- TaPtAl (F-43m): HSE12 cell volume per atom 18.0 Å³ per atom
- TaMoRu2Au2 (Amm2): HISS cell volume per atom 15.7 Å³ per atom
- rhombohedral ZnMg6O7 (R-3m, no. 166), 8 GPa: rigid-ion Morse (force field) cell volume per atom 9.1 Å³ per atom
- trigonal diindium sulfide (P-3m1, no. 164): BEEF-vdW cell volume per atom 29.5 Å³ per atom
- orthorhombic Pt4TaHf (Cmmm, no. 65): PBEsol cell volume per atom 16.4 Å³ per atom
- tetragonal AgLi2PO4 (I-42m, no. 121): PBEsol cell volume per atom 10.8 Å³ per atom
- Pt7Ni2 (P-31m): HSEsol cell volume per atom 14.2 Å³ per atom
- hexagonal CdCaAsH (P63mc, no. 186), [11-20] axis strained uniaxially by +1%: r²SCAN cell volume per atom 20.3 Å³ per atom
- cubic barium silicide (P4332, no. 212), -2% equibiaxial strain in (111): HISS cell volume per atom 24.3 Å³ per atom [observed: unstrained BaSi2 (P-3m1): volume = 25.20 Å³/atom (diffraction)]
- rhombohedral InScY2N4 (R3m, no. 160): PBEsol cell volume per atom 13.1 Å³ per atom
- Mg2Nb2S7 (C2/m): r²SCAN cell volume per atom 24.8 Å³ per atom
- tetragonal ZrHfGe2O8 (I-4m2, no. 119), -0.8% equibiaxial strain in (100): PET-MAD-S 1.6 (machine-learned potential) cell volume per atom 11.6 Å³ per atom
- HgZnSeS (Cc), -1.2% uniaxial strain along [010]: HSE06 cell volume per atom 24.2 Å³ per atom
- cubic WNb3O8 (Pm-3m, no. 221), [111] axis strained uniaxially by +1.6%: SevenNet-l3i5 (machine-learned potential) cell volume per atom 10.8 Å³ per atom
- trigonal In2GeSTe2 (P3m1, no. 156): SOGGA11 (remark: doubtful: it relaxed to a cell whose proportions differ from the given one's by over 8%) cell volume per atom 25.1 Å³ per atom
- cubic Pd2HfMg (Fm-3m, no. 225), +1% equibiaxial strain in (111): LAK cell volume per atom 17.9 Å³ per atom
- orthorhombic Ru3WO8 (Immm, no. 71): PET-OMat-S (machine-learned potential) cell volume per atom 11.1 Å³ per atom
- orthorhombic LiNaK2SSe (Pmm2, no. 25), -0.5% equibiaxial strain in (100): PBEsol cell volume per atom 24.6 Å³ per atom
- orthorhombic CdGePBi (I212121, no. 24): optB88-vdW cell volume per atom 28.9 Å³ per atom
- tetragonal CrLu2O6 (I-42m, no. 121): PBEsol cell volume per atom 12.7 Å³ per atom
- VSi4C5 (P3m1): PET-OMat-S (machine-learned potential) cell volume per atom 10.7 Å³ per atom
- tetragonal CuRhHf4 (P4/mmm, no. 123): r²SCAN cell volume per atom 18.6 Å³ per atom
- trigonal Zn2Co2Ge (P-3m1, no. 164): PBEsol cell volume per atom 13.1 Å³ per atom
- tetragonal ordered In0.5Al0.5P (P-4m2, no. 115): AM05 cell volume per atom 22.8 Å³ per atom
- orthorhombic SnLa3O (Imm2, no. 44): SG4 cell volume per atom 26.9 Å³ per atom
- orthorhombic MoW2Ta (Immm, no. 71), 8 GPa: r²SCAN cell volume per atom 15.8 Å³ per atom
- triclinic Zn2Cd3MgSe6 (P1, no. 1): PBEsol cell volume per atom 25.7 Å³ per atom
- tetragonal CdAu2I4 (I-42m, no. 121): r²SCAN cell volume per atom 37.0 Å³ per atom
- tetragonal SnScTe (P4/nmm, no. 129), +1% equibiaxial strain in (001): LDA cell volume per atom 23.7 Å³ per atom
- hexagonal RuTiGe (P-62m, no. 189): PBEsol cell volume per atom 14.7 Å³ per atom
- D019 Rh3Mo: HSE06 cell volume per atom 13.7 Å³ per atom [observed: volume = 14.02 Å³/atom (diffraction)]
- PbB2S4 (I422): PBEsol cell volume per atom 18.7 Å³ per atom